elpasolite Cs2NaInCl6 was studied in GGA-PBEsol, where its lattice constant a equals 10.49 Å, its density equals 3.541 g/cm³, its mean distance to the nearest neighbour equals 2.776 Å, its shortest distance from Cl to its first shell of neighbours equals 2.515 Å and its longest distance from Cl to its first shell of neighbours equals 2.733 Å. As measured, Cs2NaInCl6 (Fm-3m) has a = 10.536 Å (powder X-ray diffraction).
AgSn (P-6m2, no. 187) was studied in MACE-MPA-0 (machine-learned potential), where its energy of formation equals 0.1 eV per atom.
Within PBE+D3(BJ), trigonal Te is found to have a volume of 32 Å³ per atom. In the lab, it shows a volume of 33.77 Å³/atom (diffraction).
Within GGA-PBEsol, Mg (I4/mmm, no. 139) is found to have a volume of 22 Å³ per atom. In experiments on Mg (P63/mmc), the volume is 23.79 Å³/atom (diffraction).
W3MoSe8 (Pmm2) was studied in GFN1-xTB (tight binding), where its volume equals 19 Å³ per atom.
GeSiCSn (P3m1, no. 156) (uniaxially strained by -2.4% along [11-20]) was studied in GGA-PBE, where its lattice constant a equals 3.748 Å, its lattice constant c equals 6.259 Å, its density equals 5.129 g/cm³, its mean distance to the nearest neighbour equals 2.110 Å, its shortest distance from C to its first shell of neighbours equals 1.916 Å and its longest distance from C to its first shell of neighbours equals 1.916 Å.
Mn2FeNi (P4mm) (+1.5% uniaxial strain along [100]) was studied in MEAM (force field), where its energy relative to the unstrained cell equals 1.225 meV/atom and its uniaxial stress, positive in tension equals 2.115 GPa.
Within PET-MAD-S 1.6+D3(BJ) (machine-learned potential), Sr2TiSnO6 (Fm-3m, no. 225) (+0.5% (110) biaxial strain) is found to have a volume of 13 Å³ per atom.
WMoP2I2 (Pmc2_1, no. 26) (under 2 GPa pressure) was studied in r2SCAN+D3(BJ), where its density of states within about 0.4 eV of the Fermi level equals 0.545 states/eV per atom.
Within Stillinger-Weber (force field), HgZnS2 (P6_3mc, no. 186) (under 4.5 GPa pressure) is found to have a volume of 21 Å³ per atom.
Au3Cu3Sn2 (Amm2, no. 38) (uniaxially strained by +1.5% along [100]) was studied in GGA-PBEsol, where its lattice constant a equals 4.404 Å, its lattice constant b equals 6.027 Å, its lattice constant c equals 9.973 Å, its density equals 12.79 g/cm³, its mean distance to the nearest neighbour equals 2.664 Å and its shortest distance from Sn to its first shell of neighbours equals 2.726 Å.
Within GGA-PBEsol, B2 HfRu (remark: doubtful) is found to have an elastic constant C12 of 121.7 GPa, a Poisson's ratio (Hill average) of 0.291, a longitudinal speed of sound in a polycrystal of 5.024 km/s, a transverse speed of sound in a polycrystal of 2.726 km/s and an elastic Debye temperature of 356.2 K.
Ga4Al2N5Sb (Pm, no. 6) was studied in HSE06, where its computed band gap equals 0.0 eV.
Within GGA-PBEsol, Mg3SeTe2 (P3m1, no. 156) (+0.5% (0001) biaxial strain) is found to have a static permittivity of 8.
Within HSE06@PBE, Ca2LaRuO6 (R-3) (on the lattice of Ba2LaRuO6) is found to have a computed band gap of 2.4 eV.
Within rev-vdW-DF2, a 2D sheet of GeBi2Se2Te2 is found to have a mean distance to the nearest neighbour of 2.946 Å, a height between the outermost atoms of 10.98 Å, a lattice constant a of 4.187 Å and a mean distance from the Bi site to its 6 nearest neighbours of 3.066 Å.